DFT results

r2SCAN meta-GGA predicts that rhombohedral ordered Mg0.25Zn0.75Se (space group R3m, No. 160) has a calculated band gap of 2.0 eV.
HISS gives tetragonal Cu1 V1 Zn6 (space group P4/mmm, No. 123) a calculated band gap of 0.0 eV.
BLYP gives cubic Rh1 Zn1 Zr2 (space group Fm-3m, No. 225) a calculated band gap of 0.0 eV.
PBEsol+SOC gives chalcopyrite CdSnP2 (space group I-42d) a calculated band gap of 0.3 eV. In experiments on it, the band gap is 1.17 eV.
rVV10 predicts that SnSO (space group P21212) has a calculated band gap of 0.0 eV.
MS1 gives cubic Re4 Sc1 Ti1 (space group F-43m, No. 216) a calculated band gap of 0.0 eV.
TASK predicts that orthorhombic In1 N3 Sc2 (space group Immm, No. 71) has a calculated band gap of 2.0 eV.
SCAN0 gives α-mercury(II) sulfide (biaxial ε_∥ = -1.6%, (11-20) plane) a calculated band gap of 3.1 eV. When unstrained HgS (cinnabar (alpha), P3121) is measured, the band gap is 2.1 eV (direct).
rVV10 gives cubic tetrafluorogermane (GeF4) (space group I-43m, No. 217) (2 GPa) a calculated band gap of 4.6 eV.
rVV10 predicts that InBiSe2Te (space group Cm) has a calculated band gap of 0.2 eV.
HISS predicts that K2Na2TiTe4 (space group C222) (+2% biaxial strain in the (100) plane, other dimensions held) has a calculated band gap of 2.5 eV.
rMS-RPBEl gives orthorhombic C1 Mn2 (space group Pnnm, No. 58) a calculated band gap of 0.0 eV.